Calculated properties

r2SCAN+D3(BJ) gives AgNa3O2 (space group Ibam, no. 72) a relative permittivity ε_r (electronic contribution, averaged over directions) of 3.737 and a static refractive index n(0) averaged over directions of 1.933.

HSE predicts that NbSi3C4 (space group R3m, no. 160) has an E_f of -0.07 eV atom⁻¹.

r²SCAN predicts that In2AlPd9 (space group Immm, no. 71) (+2.4% (001) biaxial strain, out-of-plane dimension fixed) has a mean NN distance of 2.722 Å, a shortest In nearest-neighbour distance of 2.823 Å and a longest In bond length in the first coordination shell of 2.927 Å.

GGA-PBEsol predicts that Cu2HgSiSe2S2 (space group Fmm2) has an electron effective mass m* of 0.10 m0.

PET-OMat-S+D3(BJ) (machine-learned potential) predicts that ceria (cerium dioxide) (+1% (001) biaxial strain) has a total energy per atom referenced to zero strain of 3.110 meV atom⁻¹ and an average of the two in-plane principal stresses (tension taken as positive) of 3.718 GPa.

HSE predicts that Al2ZnCu4Ti (space group P4/mmm, no. 123) has a DOS near E_F (about ±0.2 eV) of 0.318 states/eV per atom.

MACE-MPA-0 (machine-learned potential) predicts that GaSrN (space group P4/nmm, no. 129) has a lowest ω_opt(Γ) (< 0 if imaginary) of 65.54 cm^-1.

PET-OMAD-S (machine-learned potential) predicts that GaCa2Si3 (space group Pmm2, no. 25) has a bulk modulus of 59 GPa.

SevenNet-l3i5+D3(BJ) (machine-learned potential) gives Zn3Se2Te (space group Imm2, no. 44) a bulk modulus of 60 GPa.

GGA-PBEsol gives SnPt4Si3S4 (space group P1, no. 1) a static ε_r of 21.3.

LDA gives CoRhCaP2 (space group I-4m2, no. 119) a DOS near E_F (about ±0.2 eV) of 0.699 states/eV per atom and a maximum atom-resolved spin moment of 0.000 Bohr magnetons.

r2SCAN+SOC predicts that dizirconium silicide (space group I4/mcm, no. 140) has a volume per atom of 19.4 A^3/atom. Measurements on it find a volume of 19.39 Å³/atom (diffraction).

r2SCAN-L gives Al3GaIn2P6 (space group P31m, no. 157) an E_f of -0.55 eV atom⁻¹.

HSE gives W4SiC2P (space group P-6m2, no. 187) (remark: doubtful: it includes the strain energy of another functional's geometry) an E_f of 0.11 eV atom⁻¹.

MGGAC gives CuSrO6I (space group P312, no. 149) (uniaxially strained by +1.5% along [1-100]) a net magnetic moment μ of 0.22 μB per atom.

PET-MAD-S 1.6 (machine-learned potential) gives In4SbP3 (space group Cm) an E_f of -0.29 eV atom⁻¹.